trigonal NaSnAs (P3m1, trigonal); r2SCAN+D3(BJ); theoretical smallest valence-to-conduction band gap at the same k-point 1.030 eV; vs expt.: NaSnAs (P63mc): smallest direct gap 0.76 eV (powder, diffuse reflectance)